Calculated properties

DFT (r2SCAN) run on AsHf6Pt2 in No. 189 finished: density = 14.48 g/cm³, formation energy with respect to competing phases = 101 meV atom⁻¹, energy of cohesion = 6.59 eV per atom, density of states at the Fermi level = 0.89 per eV per atom
r²SCAN+U run on FeO6TaTi in No. 102 finished: total magnetic moment per atom = 0.00 Bohr magnetons per atom
r²SCAN+rVV10 run on mercurous fluoride in No. 139 finished: formation energy per atom = -1.38 eV per atom; vs experimental value: formation enthalpy -485 kJ/mol for Hg2F2 (298 K)
DFT (PBEsol) run on Fe2HfV in No. 225 finished: formation energy per atom = -0.14 eV per atom
DFT (r2SCAN) run on CaEu3Ni4 in P3m1 finished: volume per atom = 25.2 Å³/atom
DFT (r2SCAN) run on As3KMn2Zn2 in No. 166 finished: total magnetic moment per atom = 0.00 Bohr magnetons per atom
DFT (r2SCAN) run on NaAgSe in P4/nmm finished: volume per atom = 21.7 Å³/atom
HSEsol run on Ag2Br3 in No. 2 finished: formation energy per atom = -0.32 eV per atom
DFT (PBE) run on CsSe2Tl in No. 15 finished: density = 4.88 g/cm³, formation energy with respect to competing phases = 5 meV atom⁻¹, energy of cohesion = 2.65 eV per atom
PBE0 run on potassium trifluorostannate(II) in No. 161 finished: volume per atom = 21.7 Å³/atom; vs experimental value: KSnF3 (P-1): volume 19.00 Å³/atom (293 K, diffraction)
DFT (r2SCAN) run on In2LaRh in No. 63 finished: density = 8.43 g/cm³, formation energy with respect to competing phases = -47 meV atom⁻¹, energy of cohesion = 4.31 eV per atom, density of states at the Fermi level = 0.40 per eV per atom
r²SCAN+rVV10 run on NaNb3Se6 in No. 182 finished: formation energy per atom = -1.11 eV per atom
DFT (r2SCAN) run on Au4PrZn in No. 160 finished: density = 14.17 g/cm³, density of states at the Fermi level = 0.388 per eV per atom
DFT (r2SCAN) run on IrNiRe in No. 11 finished: volume per atom = 13.1 Å³/atom
DFT (PBE) run on Os4PrSi2 in No. 65 (remark: 4f levels left out) finished: computed bandgap = 0.00 eV
DFT (r2SCAN) run on ordered LaHg1.5Zn0.5 in No. 191 finished: density = 10.15 g/cm³, formation energy with respect to competing phases = -2 meV atom⁻¹, energy of cohesion = 2.33 eV per atom, density of states at the Fermi level = 0.76 per eV per atom
DFT (PBE) run on H2MoRu5 in No. 8 finished: total magnetic moment per atom = 0.00 Bohr magnetons per atom
DFT (r2SCAN) run on As7Lu2Ni12 in No. 174 finished: total magnetic moment per atom = 0.00 Bohr magnetons per atom
DFT (r2SCAN) run on barium tellurite in No. 11 finished: volume per atom = 18.8 Å³/atom; vs experimental value: volume 18.76 Å³/atom (diffraction)
hybrid DFT (HSE06) run on fluorite thorium dioxide finished: computed smallest valence-to-conduction band separation at the same k-point = 6.23 eV, density = 10.09 g/cm³, formation energy with respect to competing phases = -356 meV atom⁻¹; vs experimental value: band gap 5.4 eV (fluorite (cubic), single crystal, spectroscopic ellipsometry), density 10 g/cm³ (fluorite, theoretical density)
r²SCAN+U+rVV10 run on CrLiO4P in No. 11 finished: formation energy per atom = -2.40 eV per atom
DFT (r2SCAN) run on BNaO4Ti in No. 188 finished: total magnetic moment per atom = 0.00 Bohr magnetons per atom
DFT (r2SCAN) run on F4InNa in No. 13 finished: formation energy per atom = -2.90 eV per atom
r²SCAN+rVV10 with independent particles and G0W0's gap, where absorption reaches 1 per μm run on BaHfSe3 in Pnma, gap: G0W0, wavelength: 589, thickness: 500 (remark: 0.55 eV above the gap) finished: E(α = 1 μm⁻¹) = 1.99 eV
r²SCAN+rVV10 run on H2IO2Y in No. 11 finished: density = 4.86 g/cm³, formation energy with respect to competing phases = 2 meV atom⁻¹, energy of cohesion = 4.77 eV per atom
DFT (r2SCAN) run on Al5BC3Mo in No. 156 finished: computed bandgap = 0.00 eV
DFT (r2SCAN) run on Cu3F13Zr in No. 8 finished: formation energy per atom = -2.28 eV per atom
DFT (r2SCAN) run on KLi2NbO4 in Ama2 finished: volume per atom = 14.2 Å³/atom
r²SCAN+D4 run on WO3 in P212121 finished: density = 7.40 g/cm³; vs experimental value: WO3 (P21/c): density 7.16 g/cm³ (crystalline, approximate)
hybrid DFT (HSE06) run on HfO3Zn in No. 148 finished: computed smallest valence-to-conduction band separation at the same k-point = 5.93 eV, density = 8.34 g/cm³, formation energy with respect to competing phases = 117 meV atom⁻¹
r²SCAN+U run on CaCo4O5 in No. 166 finished: maximum local moment m_max = 2.62 Bohr magnetons, net magnetization = 0.00 T, E(lowest non-FM order) − E(FM) = -44.8 meV per magnetic atom
r²SCAN+U run on CaMoO3 in No. 2 finished: maximum local moment m_max = 1.09 Bohr magnetons, net magnetization = 0.00 T, E(lowest non-FM order) − E(FM) = -9 meV per magnetic atom